Computed values

zinc nitride (space group P-3m1)
functional: r²SCAN
lowest optical phonon at the zone centre (negative if imaginary): -122.0 cm⁻¹

copper(II) selenite (space group P-1), at 8 GPa
functional: rVV10
remark: not the ground state
magnetic moment: 0.2 μB per atom
experiment: CuSeO3 (Pnma) at ambient pressure: saturation moment per atom 0.14 μB (powder, magnetometry)